In experiments on NaNiO2 (C2/m), the volume is 9.98 Å³/atom (diffraction). Calculations on NaNiO₂ (sodium nickel oxide) (P2₁/c, #14) with BEEF-vdW yield a cell volume per atom of 10.3 Å3/atom.
With LDA, we obtain for Hf₂RuN₃ (I4/mmm, #139) a cell volume per atom of 10.7 Å3/atom.
With HSE12, we obtain for Hf₂In₂N (R-3m, #166) (pressurized to 12 GPa) a cell volume per atom of 17.2 Å3/atom.
With r2SCAN+rVV10, we obtain for Ti2Bi5S12 (C2/m) a cell volume per atom of 23.8 Å3/atom.
With PET-OMat-S (machine-learned potential), we obtain for Ca₂Pb (dicalcium plumbide) (Fm-3m, #225) a cell volume per atom of 37.1 Å3/atom.
Experiment gives CuAlCl4 (Pna21) a volume of 25.06 Å³/atom (293 K, diffraction). Calculations on CuAlCl4 (I-4) with vdW-DF-cx yield a cell volume per atom of 23.0 Å3/atom.
Calculations on LaLuO₃ (lanthanum lutetium oxide) (P-6m2, #187) with r²SCAN yield a cell volume per atom of 20.0 Å3/atom.
With HSEsol, we obtain for Ti₄Al₃ (P6/mmm, #191) a cell volume per atom of 15.7 Å3/atom.
Calculations on TaIrRhAl (R3m, #160) with GGA-PBEsol yield a cell volume per atom of 14.9 Å3/atom.
Calculations on LuCo (P2₁/m, #11) with GGA-PBEsol yield a cell volume per atom of 17.8 Å3/atom.
With r²SCAN, we obtain for CsLiCdO₂ (C2/m, #12) a cell volume per atom of 17.4 Å3/atom.
In the lab, MoIr3 (P63/mmc) shows a volume of 14.29 Å³/atom (diffraction). Calculations on MoIr₃ (P6₃/mmc, #194) with MACE-MPA-0 (machine-learned potential) yield a cell volume per atom of 14.5 Å3/atom.
Calculations on K₃YLu₂Te₆ (C2/m, #12) with r2SCAN+rVV10 yield a cell volume per atom of 34.1 Å3/atom.
Measurements on SrB2O4 (Pbcn) find a volume of 12.26 Å³/atom (293 K, diffraction). Calculations on SrB₂O₄ (strontium metaborate) (Cccm, #66) with HSE yield a cell volume per atom of 10.8 Å3/atom.
Calculations on Pb₂CdSnTe₄ (R3m, #160) ([0001] axis strained uniaxially by +1%) with HISS yield a cell volume per atom of 32.7 Å3/atom.
With r²SCAN, we obtain for AgAsSe (P-3m1, #164) a cell volume per atom of 25.8 Å3/atom.
Calculations on Rb3LuBr6 (R-3) with SevenNet-0 (machine-learned potential) yield a cell volume per atom of 41.1 Å3/atom.
Calculations on ZnRh₂In (Fm-3m, #225) with SG4 yield a cell volume per atom of 14.7 Å3/atom.
Calculations on Cu₂In₄SbAsTe₄ (C222, #21) with mBEEF yield a cell volume per atom of 30.7 Å3/atom.
With PET-MAD-S 1.6 (machine-learned potential), we obtain for Zr₂Pt₂GaSb (I-42d, #122) (pressurized to 4 GPa) a cell volume per atom of 20.2 Å3/atom.
With HSE, we obtain for Sn4SSe3 (R-3m) a cell volume per atom of 26.4 Å3/atom.
With PET-OMAD-S (machine-learned potential), we obtain for Cu₂Al₃ (P-3m1, #164) a cell volume per atom of 14.5 Å3/atom.
Calculations on SrNiAuCd (R3m, #160) (+4.5% (11-20) biaxial strain) with LDA yield a cell volume per atom of 22.9 Å3/atom.
With CHGNet 0.3.0 (machine-learned potential), we obtain for Mg3ZnSe4 (Amm2) (+1% biaxial strain in the (010) plane) a cell volume per atom of 27.4 Å3/atom.